Calculated properties

When TlFeO₃ [Pnma] is calculated with r2SCAN+U, the E<sub>f</sub> is -1.26 eV atom⁻¹.
Experimentally, YZn2 (Imma) has a formation enthalpy of -143.8 kJ/mol (powder, 298 K, zinc vapour pressure by dew point). We ran DFT-r2SCAN on YZn<sub>2</sub> [P6/mmm] and found that its E<sub>f</sub> is -0.44 eV atom⁻¹.
We ran DFT-r2SCAN on Ti<sub>4</sub>Pd<sub>20</sub>AgAu<sub>11</sub>In<sub>4</sub> [P2/m] and found that its E<sub>f</sub> is -0.44 eV atom⁻¹.
We ran HSEsol on CsZn₂AlTe₄ [Ima2] and found that its E<sub>f</sub> is -0.73 eV atom⁻¹.
When FeSi<sub>7</sub>H<sub>6</sub> [P-43m] is calculated with DFT-r2SCAN, the E<sub>f</sub> is 0.10 eV atom⁻¹.
We ran r2SCAN+rVV10 on CsHf<sub>12</sub>B<sub>16</sub>Bi<sub>7</sub> [P3m1] and found that its E<sub>f</sub> is -0.78 eV atom⁻¹.
When MnV<sub>3</sub>O<sub>7</sub> [Pnma] is calculated with r2SCAN+U, the E<sub>f</sub> is -2.40 eV atom⁻¹.
When MgGa<sub>2</sub>GeP<sub>4</sub> [I-42m] is calculated with DFT-r2SCAN, the E<sub>f</sub> is -0.45 eV atom⁻¹.
When TaMoO<sub>4</sub> [Cmmm] is calculated with DFT-r2SCAN, the E<sub>f</sub> is -2.52 eV atom⁻¹.
Experimentally, MgFe2O4 (magnesioferrite, Fd-3m) has a formation enthalpy of -1441.5 kJ/mol (298.15 K). We ran DFT-r2SCAN on inverse spinel magnesium ferrite [P4<sub>1</sub>22] and found that its E<sub>f</sub> is -2.08 eV atom⁻¹.
We ran r2SCAN+rVV10 on RuP4O11 [P21/c] and found that its E<sub>f</sub> is -1.98 eV atom⁻¹.
When LiGaAl<sub>2</sub>O<sub>2</sub>N<sub>2</sub> [Pmc2<sub>1</sub>] is calculated with DFT-HSE06, the E<sub>f</sub> is -1.92 eV atom⁻¹.
We ran r2SCAN+U on MgMn<sub>3</sub>Mo<sub>4</sub>O<sub>16</sub> [P2] and found that its E<sub>f</sub> is -2.15 eV atom⁻¹.
We ran r2SCAN+rVV10 on CdSb<sub>2</sub> [I4<sub>1</sub>22] and found that its E<sub>f</sub> is -0.04 eV atom⁻¹.
When NiTi<sub>7</sub>O<sub>16</sub> [P2<sub>1</sub>/m] is calculated with r2SCAN+U, the E<sub>f</sub> is -2.93 eV atom⁻¹.
When MnInO<sub>4</sub>F<sub>2</sub> [Cmme] is calculated with r2SCAN+rVV10, the E<sub>f</sub> is -1.69 eV atom⁻¹.